DFT results

Q: What does hybrid DFT (HSE06) give for β-YF3?
A: The electronic permittivity is 2.47, the refractive index is 1.57, the birefringence is 0.036, the reflectance below the gap is 0.050 and the electronic polarisability is 3.76 Å³ per formula unit.
When it is measured, the electronic permittivity is 2.289 (along a, 295 K, polarized infrared reflectance) and the refractive index is 1.46 (at 2500 nm).